According to PBEsol, ScGaAlN3 [P3m1] (remark: without LO-TO splitting) has a highest Γ-point phonon frequency of 701 1/cm.
At the revTPSS level, antifluorite rubidium selenide (-0.75% biaxial strain in the (001) plane) shows a cell volume per atom of 43.9 Å³ per atom. In experiments on unstrained Rb2Se (Fm-3m), the volume is 42.97 Å³/atom (diffraction).